First-principles data

GLLB-SC run on lead monoxide (PbO) (Pnma, #62) finished: computed bandgap energy = 3.30 eV [observed: PbO (tetragonal alpha-PbO, P4/nmm): band gap = 1.9 eV (optical measurement)]
SevenNet-l3i5 (machine-learned potential) run on CuNb2 (I4/mcm, #140) finished: formation enthalpy = 0.07 eV atom⁻¹